DFT results

Crystal & Space group & Method & Cell volume per atom [A^3/atom] & experiment \\
\hline
Sc2Ti2O5Se2 & I4/mmm, No. 139 & r²SCAN & 15.4 & - \\
Lu2Cu(SO4)2(TeO3)2 & P-1, No. 2 & r²SCAN & 14.1 & volume = 13.99 Å³/atom (298 K, diffraction) \\
RbNaV2O6 & C2/c, No. 15 & r2SCAN+rVV10 & 15.2 & - \\
Ba2NiRhO6 & Fm-3m, No. 225 & HSE06 & 12.8 & - \\
NaTiCl4 & P21/c & r2SCAN+rVV10 & 23.1 & - \\
Tl2CuScBr6 & Fm-3m & r2SCAN+rVV10 & 28.5 & - \\
Hf3Bi & P-3m1, No. 164 & r2SCAN+rVV10 & 24.4 & - \\
Li2MnVO4 & Imma, No. 74 & r2SCAN+U & 9.3 & - \\
Ni4Se5 & C2221, No. 20 & r²SCAN & 16.9 & - \\
Nb9Ru7 & Pm-3m, No. 221 & PBE & 16.2 & - \\
SrSnN2 & I-42d, No. 122 & r²SCAN & 17.0 & - \\
YRu3Si2 & Imma, No. 74 & r²SCAN & 15.8 & - \\
BaZn4SiAs2 & P4/mmm, No. 123 & r²SCAN & 20.6 & - \\
BeB5Se & C2/m & r2SCAN+rVV10 & 9.7 & - \\
RuVO2F6 & P1 & r2SCAN+U & 13.7 & - \\
Rb3CuC4 & I4/mmm & r²SCAN & 29.6 & - \\